DFT results

We ran PET-OMat-S (machine-learned potential) on NbReS2Se2 [P-6m2] (remark: doubtful: it includes the strain energy of another functional's geometry) and found that its energy of formation is -0.51 eV/atom.

When WMoAsP [Pmm2] is calculated with PBEsol, the theoretical band gap is 0.00 eV.

We ran PBEsol on Ti3N2O3 [No. 36] and found that its lattice constant a is 3.736 Å, its lattice constant b is 9.811 Å, its lattice constant c is 9.915 Å, its density is 4.013 g/cm³ and its mean distance to the nearest neighbour is 1.920 Å.

We ran PET-OMat-S (machine-learned potential) on TiMoHf2 [No. 225] and found that its lowest optical phonon at the zone centre (negative if imaginary) is -54.24 cm⁻¹.

We ran optB88-vdW on a 2D sheet of InAl2GaSe6 (isotropic in-plane strain of +1.2%) and found that its hole mass (harmonic mean over directions) is 0.540 m_e.

We ran PW91 on Nb3RuCN2 [No. 107] and found that its density of states within about 0.2 eV of the Fermi level is 0.577 states/eV per atom.

When L12 Ag3In is calculated with PBE+D3(BJ) (remark: without LO-TO splitting), the top optical phonon is 163 cm-1.

When InGaSe2 [No. 186] ((0001) plane strained biaxially by -1.5%, remaining dimensions unchanged) is calculated with RPBE+D3(BJ), the theoretical band gap is 0.79 eV.

When InAlN2 [No. 156] (biaxial ε∥ = -1%, (11-20) plane) is calculated with PBEsol, the lattice constant a is 3.289 Å, the lattice constant c is 5.394 Å, the density is 5.529 g/cm³, the mean distance to the nearest neighbour is 1.943 Å, the shortest distance from N to its first shell of neighbours is 1.857 Å and the longest distance from N to its first shell of neighbours is 2.163 Å.

When CaF2 [Fm-3m] is calculated with BLYP, the theoretical smallest direct gap is 7.225 eV. Experiment gives it a smallest direct gap of 11.7 eV (fluorite, single crystal, Γ15-Γ1 interband transition, above exciton peak, reflection spectra).

When Au3In2Sn [No. 12] is calculated with PET-OMat-S (machine-learned potential), the bulk modulus is 46 GPa.

We ran PET-OMat-S (machine-learned potential) on LaYGa2O6 [No. 123] (under an applied pressure of 6 GPa) and found that its volume is 11.3 Å³/atom.

When WReS4 [No. 187] is calculated with r2SCAN, the net moment is 0.16 μB/atom.

We ran WC on Nb2CN [No. 38] and found that its density of states within about 0.4 eV of the Fermi level is 0.415 states/eV per atom.

When inverse perovskite Ca3SnO (+3.6% shear, axes [001] and [110]) is calculated with LDA, the energy relative to the unstrained cell is 4.864 meV/atom and the shear stress is 2.083 GPa.

We ran PBEsol on Ta2NbWAl12 [No. 47] (under an applied pressure of 5 GPa) and found that its volume is 14.9 Å³/atom.

When ScNi6AsP3 [No. 187] ([0001] axis strained uniaxially by +2.4%) is calculated with WC, the volume is 12.3 Å³/atom.

When LiAu2 [No. 164] (biaxial ε∥ = +2.4%, (0001) plane) is calculated with SevenNet-l3i5 (machine-learned potential), the energy relative to the unstrained cell is 12.60 meV/atom and the mean in-plane stress, positive in tension is 4.578 GPa.

When 1T-iridium ditelluride (biaxial ε∥ = +3%, (0001) plane) is calculated with optB88-vdW, the volume is 27.1 Å³/atom. Experiment gives unstrained IrTe2 (C2) a volume of 23.77 Å³/atom (100 K, diffraction).

When In4BP3Sb2 [No. 160] is calculated with PET-MAD-S 1.6 (machine-learned potential), the energy of formation is 0.08 eV/atom.

We ran r2SCAN on Li2CuP [No. 225] and found that its density of states within about 0.2 eV of the Fermi level is 0.257 states/eV per atom and its mean Fermi velocity is 5.068 10⁵ m/s.

When AuAg [No. 221] is calculated with PBEsol (remark: doubtful), the mean Fermi velocity is 11.23 10⁵ m/s.

When Sn4SSe2Te [No. 6] is calculated with rev-vdW-DF2, the hole mass (harmonic mean over directions) is 0.267 m_e.

We ran PBEsol on InGa2P3 [No. 119] (uniaxial ε_[100] = -3.6%, ε⊥ = 0) (remark: without LO-TO splitting) and found that its top optical phonon is 374 cm-1.